With HSE06, we obtain for FeSc2Mg (P4/mmm) an atomic volume of 19.2 Å3/atom.

With PBEsol, we obtain for Co2Fe5 (C2/m) (+3% [010] uniaxial strain) an atomic volume of 11.1 Å3/atom.

Calculations on ScAl2 (P6/mmm) with TM yield an atomic volume of 18.0 Å3/atom.

With r2SCAN, we obtain for W3TaB4 (Amm2) an atomic volume of 10.6 Å3/atom.

Calculations on TiTa2Ge3C6 (P3m1) with PBEsol yield an atomic volume of 12.8 Å3/atom.

With PBEsol, we obtain for Ga3Nb4 (P6/mmm) (+0.5% [1-100] uniaxial strain) an atomic volume of 16.1 Å3/atom.

Calculations on Nb6Cr (C2/m) (+1% biaxial strain in the (010) plane) with PBEsol yield an atomic volume of 16.7 Å3/atom.

With PET-OMat-S (machine-learned potential), we obtain for AlIn3P2Sb2 (Amm2) an atomic volume of 29.5 Å3/atom.

Calculations on MnFe4Pt3Ni4 (Pmmm) with HSE06 (remark: doubtful: it relaxed to a cell whose proportions differ from the given one's by over 8%) yield an atomic volume of 13.3 Å3/atom.

Experiment gives CdGeO3 (C2/c) a volume of 12.98 Å³/atom (diffraction). With PBEsol, we obtain for cadmium metagermanate (R-3c) an atomic volume of 10.4 Å3/atom.

With PBEsol, we obtain for Bi3NbO7 (C2221) an atomic volume of 14.7 Å3/atom.

Calculations on Pt4Cu3 (R3) (-1.5% uniaxial strain along [1-100]) with PBEsol yield an atomic volume of 13.5 Å3/atom.

With r2SCAN+rVV10, we obtain for PtSn2Se6 (C2/m) (-2% (001) biaxial strain) an atomic volume of 24.2 Å3/atom.

With PBEsol, we obtain for Sc2TeS (R3m) (+2% (10-10) biaxial strain) an atomic volume of 20.9 Å3/atom.

Calculations on Sc2OS2 (P4/nmm) (+3.6% (001) biaxial strain) with TM yield an atomic volume of 18.0 Å3/atom.

Calculations on CrCdTlI6 (P312) with PBEsol yield an atomic volume of 38.0 Å3/atom.

Calculations on Ba2BO3Br (P321) with r2SCAN yield an atomic volume of 24.9 Å3/atom.

When UAs (Fm-3m) is measured, the volume is 23.96 Å³/atom (diffraction). With r2SCAN, we obtain for CsCl-type uranium arsenide an atomic volume of 22.1 Å3/atom.

With HSE12s, we obtain for La4SbTe3 (Cmmm) an atomic volume of 34.1 Å3/atom.

With MACE-MPA-0 (machine-learned potential), we obtain for CuAg2AsO4 (P1) an atomic volume of 14.4 Å3/atom.

Calculations on InPt5Ge (P4/mmm) (+0.75% (001) biaxial strain) with HSE06 yield an atomic volume of 16.4 Å3/atom.

With MACE-MPA-0 (machine-learned potential), we obtain for InGa2P3 (P3m1) an atomic volume of 22.8 Å3/atom.

With r2SCAN+rVV10, we obtain for NiPtIr2 (P4/mmm) an atomic volume of 13.4 Å3/atom.

With r2SCAN, we obtain for Zn4BeS3Se2 (R3m) an atomic volume of 19.8 Å3/atom.

Calculations on BaNiF6 (R-3m) (+4.5% biaxial strain in the (0001) plane) with r2SCAN-L yield an atomic volume of 14.4 Å3/atom.

When NiGe (Pnma) is measured, the volume is 13.40 Å³/atom (diffraction). With r2SCAN, we obtain for nickel germanide (I4/mmm) an atomic volume of 13.8 Å3/atom.

Calculations on Zn4Ca2SrBaSi4 (C2/m) with PET-MAD-S 1.6 (machine-learned potential) yield an atomic volume of 23.2 Å3/atom.

With PBEsol, we obtain for Li5ZrSc4 (P4/mmm) an atomic volume of 20.0 Å3/atom.

With SevenNet-0 (machine-learned potential), we obtain for Nb5Hf2 (I4/mmm) an atomic volume of 19.4 Å3/atom.

Calculations on TiW2 (P63/mmc) with vdW-DF-C09 yield an atomic volume of 17.0 Å3/atom.

With PET-OMat-S (machine-learned potential), we obtain for CdPbSSe (R3m) an atomic volume of 32.6 Å3/atom.

With PBEsol, we obtain for Ag2MnGaSe4 (Fmm2) an atomic volume of 24.0 Å3/atom.